{"formula": "CaZnOS", "sg": "P63mc, no. 186", "case": "+0.75% [11-20] uniaxial strain", "xc": "r²SCAN+D3(BJ)", "remark": "without LO-TO splitting", "highest optical phonon frequency at Γ [cm^-1]": 628}
{"formula": "Ti2Pd2GeSi", "sg": "R3m, no. 160", "case": "+2.4% (0001) biaxial strain", "xc": "PBEsol", "remark": "without LO-TO splitting", "highest optical phonon frequency at Γ [cm^-1]": 317}
{"formula": "HfVGe2", "sg": "Imm2", "xc": "PBEsol", "remark": "without LO-TO splitting", "highest optical phonon frequency at Γ [cm^-1]": 311}
{"formula": "InGaAsP", "sg": "P-4m2, no. 115", "case": "+1.5% [001] uniaxial strain, lateral dimensions fixed", "xc": "PET-OMat-S (machine-learned potential)", "remark": "without LO-TO splitting", "highest optical phonon frequency at Γ [cm^-1]": 321}
{"formula": "NaKTe", "sg": "P-62m", "xc": "PBEsol", "remark": "without LO-TO splitting", "highest optical phonon frequency at Γ [cm^-1]": 172}
{"formula": "stannite-type Cu2CdGeTe4", "case": "at the lattice parameters of Cu2ZnGeTe4", "xc": "PBEsol", "remark": "without LO-TO splitting", "highest optical phonon frequency at Γ [cm^-1]": 237}
{"formula": "Hf4GeSi", "sg": "I422, no. 97", "xc": "PET-OMat-S (machine-learned potential)", "remark": "without LO-TO splitting", "highest optical phonon frequency at Γ [cm^-1]": 319}
{"formula": "BSe", "sg": "R-3m", "xc": "rev-vdW-DF2", "remark": "without LO-TO splitting", "highest optical phonon frequency at Γ [cm^-1]": 1027}
{"formula": "h-BN", "sg": "P63/mmc", "case": "+1.5% shear strain between [1-100] and [0001]", "lab value": "unstrained BN (hexagonal, AA' stacking, P63/mmc): highest zone-centre phonon = 1367 cm⁻¹ (infrared spectroscopy)", "xc": "rVV10", "remark": "doubtful: the differences between the cells may be largely numerical noise or rounding; without LO-TO splitting", "highest optical phonon frequency at Γ [cm^-1]": 1325}
{"formula": "CdInSbSe", "sg": "R3m, no. 160", "xc": "PBEsol", "remark": "without LO-TO splitting", "highest optical phonon frequency at Γ [cm^-1]": 186}
{"formula": "In2Al3N4As", "sg": "R3m, no. 160", "xc": "r2SCAN", "remark": "without LO-TO splitting", "highest optical phonon frequency at Γ [cm^-1]": 782}
{"formula": "SrMgBr2", "sg": "R-3m, no. 166", "xc": "r2SCAN", "remark": "without LO-TO splitting", "highest optical phonon frequency at Γ [cm^-1]": 167}
{"formula": "Sr2AuO2Cl", "sg": "R-3m, no. 166", "case": "at the lattice parameters of Sr2AuO2Br", "xc": "r2SCAN", "remark": "without LO-TO splitting", "highest optical phonon frequency at Γ [cm^-1]": 581}
{"formula": "InAl3P2SbAs", "sg": "Amm2, no. 38", "xc": "PBEsol", "remark": "without LO-TO splitting", "highest optical phonon frequency at Γ [cm^-1]": 388}
{"formula": "SrSn2Ge2", "sg": "P-3m1, no. 164", "xc": "PET-OMat-S (machine-learned potential)", "remark": "without LO-TO splitting", "highest optical phonon frequency at Γ [cm^-1]": 179}
{"formula": "Sn4SiGe3", "sg": "Pmm2, no. 25", "case": "under +2.25% shear between [001] and [100]", "xc": "PBEsol", "remark": "without LO-TO splitting", "highest optical phonon frequency at Γ [cm^-1]": 331}